compound & space group & case & observed & theory & remark & result \\
\hline
ScAgSnS3(010) surface & #63 & 6.8 Å film & - & GGA-PBEsol & - & electron affinity 3.67 eV \\
HgSbP & P3m1 & (11-20) surface, 7.7 Å film & - & GGA-PBEsol & - & IP 4.49 eV \\
FeCoNiAl & #216 & Mn_Co center, 1 in 8 & - & HSE & doubtful & net spin magnetization integrated over the cell 44 μ_B \\
VMo8 & #139 & - & - & LDA (VWN) & - & D(E) averaged from about 0.2 eV below to about 0.2 eV above EF 0.568 states/eV per atom \\
CsCl-type RuSi & Pm-3m & - & - & HSE & - & D(E) averaged from about 0.4 eV below to about 0.4 eV above EF 0.102 states/eV per atom \\
antifluorite Mg2Ge & - & Rh_Mg center, 3.12% Rh & - & GGA-PBEsol & doubtful: the moment doesn't fit the electron count, so bands are partly filled on this k-mesh & net spin magnetization integrated over the cell 1.863 μ_B; highest spin magnetic moment among all atomic sites 0.574 μ_B \\
Ni8SnAs2(100) surface & #2 & 12.3 Å film & - & LDA & - & D(E) averaged from about 0.2 eV below to about 0.2 eV above EF 0.710 states/eV per atom \\
NaAg2TlSe2 & #164 & As_Se center, 1 in 18 & - & SCAN+rVV10 & doubtful: it includes the strain energy of another functional's geometry & substitution energy 1.26 eV \\
Y3Pt2AuZn3 & P-62m & (10-10) surface, 12.6 Å film & - & r²SCAN & - & avg. NN distance rNN 2.752 Å; separation of the film's two opposite outermost atomic planes 11.17 Å; shortest interatomic contact 2.658 Å \\
KNa2VO4 & - & (100) film, about 14 Å thick (on the ordered crystal's own axes), with Se for the outermost O & - & GGA-PBEsol & - & avg. NN distance rNN 2.025 Å; vertical distance between the top and bottom atoms 14.65 Å; substituent–host NN distance in the slab 2.286 Å \\
4H-NbSe2 & - & Cl_Se center (site 1 of 4), 1 in 24 & - & LDA & doubtful: it includes the strain energy of another functional's geometry & substitution energy -1.29 eV \\
Ir2Rh(0001) surface & #164 & 19.8 Å film & - & r2SCAN+SOC & - & D(E) averaged from about 0.2 eV below to about 0.2 eV above EF 1.106 states/eV per atom \\
Zr3S5Te & #157 & 2D slab, 1 layer & - & r2SCAN+D3(BJ) & - & IP 6.24 eV \\
YSc2Ga3N6 & #12 & V_Ga (q = 0) center (site 1 of 2), 36-atom cell, from the pure elements & - & r²SCAN & - & E_form 5.91 eV \\
IrCu2Al4 & #65 & V_Cu (q = 0) center, 28-atom cell & - & HSE & - & D(E) averaged from about 0.4 eV below to about 0.4 eV above EF 0.205 states/eV per atom \\
SnPO3F & P21/c & - & a = 4.621, b = 12.644, c = 6.194 Å (crystal structure determination, on the paper's own axes) & r2SCAN+rVV10 & - & unit-cell edge length a 4.623 Å; b-axis lattice constant 12.44 Å; cell parameter along the c axis 6.099 Å; density ρ 4.144 g/cm3; avg. NN distance rNN 1.629 Å; angle between the a and c axes of the conventional cell 98.11 degrees \\